First-principles data

Q: What does r2SCAN give for Pt2InSb in #51?
A: The average volume per atom is 20 A^3/atom.

Q: What does r2SCAN give for Cd(OH)Br in Pnma?
A: The average volume per atom is 17 A^3/atom.

Task: estimate the r2SCAN result for beta-NaGaO2.
Answer: average volume per atom 13 A^3/atom
Experimentally, it has a volume of 13.12 Å³/atom (diffraction).

Q: What does r2SCAN give for Y2IrIn8 in #123?
A: The average volume per atom is 24 A^3/atom.

Task: estimate the r2SCAN+rVV10 result for PbLaYO2 in #12.
Answer: average volume per atom 22 A^3/atom

Q: What does r2SCAN give for LiMg3Pd4Sb4 in #215?
A: The average volume per atom is 21 A^3/atom.

Task: estimate the PBE result for Pa2Zn in I4/mcm.
Answer: average volume per atom 23 A^3/atom

Task: estimate the r2SCAN+rVV10 result for LaPrCl6 in #174.
Answer: average volume per atom 26 A^3/atom

Task: estimate the r2SCAN result for MgNiH3 in Pm-3m.
Answer: average volume per atom 7 A^3/atom

Q: What does r2SCAN give for CaCuSi in #194?
A: The average volume per atom is 20 A^3/atom.

Q: What does r2SCAN give for Sc2CP in #194?
A: The average volume per atom is 16 A^3/atom.

Task: estimate the HSE06+D3 result for Sr3Pb5TeBr14 in #11.
Answer: average volume per atom 30 A^3/atom

Q: What does r2SCAN give for BaCaSi2O6 in #123?
A: The average volume per atom is 10 A^3/atom.

Q: What does PBEsol give for Li2Sr2MoN4 in #2?
A: The average volume per atom is 18 A^3/atom.

Task: estimate the r2SCAN+rVV10 result for chalcopyrite InGaP2.
Answer: average volume per atom 23 A^3/atom

Task: estimate the PBEsol result for NaBa2TcH6 in #225.
Answer: average volume per atom 13 A^3/atom

Task: estimate the r2SCAN result for Sb4O5 in #119.
Answer: average volume per atom 21 A^3/atom

Q: What does r2SCAN+rVV10 give for BaTeI in P4/nmm?
A: The average volume per atom is 38 A^3/atom.

Q: What does r2SCAN give for CaAgSb in #62?
A: The average volume per atom is 25 A^3/atom.
In experiments on CaAgSb (Pnma), the volume is 24.75 Å³/atom (diffraction).

Q: What does r2SCAN+rVV10 give for Mg2RuH6 in #225?
A: The average volume per atom is 8 A^3/atom.

Q: What does r2SCAN+rVV10 give for Na2SbAsS4 in P21?
A: The average volume per atom is 23 A^3/atom.

Task: estimate the r2SCAN+rVV10 result for EuYbSnCl6 in #174.
Answer: average volume per atom 23 A^3/atom

Task: estimate the r2SCAN+rVV10 result for La2PtI2 in #164.
Answer: average volume per atom 35 A^3/atom

Q: What does r2SCAN give for Ge2O3S in C2?
A: The average volume per atom is 18 A^3/atom.